Simulation summary

Compound; Symmetry; System; Theory; Remark; Result; expt.
monoclinic AgAuNi4Sn4; No. 6; under uniaxial strain of +2.4% in the [010] direction; SevenNet-l3i5 (machine-learned potential); -; volume 17.5 Å³ per atom; -
cubic perovskite SrNbO3; Pm-3m; -; PBEsol; -; energy of formation -2.97 eV per atom; -
rhombohedral bismuth; No. 166; uniaxially strained by +3% along [1-100], zero transverse strain; PBEsol; -; "mean distance to the nearest neighbour 3.095 Å; shortest distance from Bi to its first shell of neighbours 3.095 Å; longest distance from Bi to its first shell of neighbours 3.554 Å"; -
calcite calcium carbonate; No. 167; -; PBE; without LO-TO splitting; top optical phonon 1399 cm⁻¹; CaCO3 (calcite, R-3c): highest zone-centre phonon = 1440 cm⁻¹ (powder, film, micro-Raman)
monoclinic aluminum chloride (AlCl3); No. 12; under uniaxial strain of -1% in the [010] direction; PBEsol+D3; -; "energy relative to the unstrained cell 0.500 meV/atom; uniaxial stress, positive in tension -0.797 GPa"; -
RuCoNi2Si8; Cm; -; PET-OMat-S (machine-learned potential); -; bulk modulus 157 GPa; -
rhombohedral ordered PbS0.5Se0.5; No. 166; -; PET-MAD-S 1.6 (machine-learned potential); -; volume 28.1 Å³ per atom; -
orthorhombic PtSi4Ti; No. 38; -; RPBE; doubtful: it includes the strain energy of another functional's geometry; energy of formation -0.18 eV per atom; -
trigonal N4NbTa2Ti; No. 156; -; PBEsol; -; volume 10.2 Å³ per atom; -
rutile TaO2; P42/mnm; -; PBEsol; -; density of states within about 0.2 eV of the Fermi level 0.391 states/eV per atom; -
Ge3C; P-6m2; -; PBE; -; lowest optical phonon at the zone centre (negative if imaginary) 50.57 cm⁻¹; -
rhombohedral ordered Ba0.5Ca0.5FCl; No. 160; -; PBE+D3; -; lowest optical phonon at the zone centre (negative if imaginary) 31.36 cm⁻¹; -
orthorhombic ordered WS0.5Se1.5; No. 31; -; rev-vdW-DF2; -; energy of formation -0.65 eV per atom; -
Cl6MnTi; -; two-dimensional crystal; PBE; -; largest spin moment on one atom 4.343 μB; -
tetragonal AlNbO7Sr3; No. 107; -; PBEsol; -; energy of formation -3.04 eV per atom; -
rhombohedral BiGaIn2O6; No. 146; -; PBE; -; energy of formation -1.44 eV per atom; -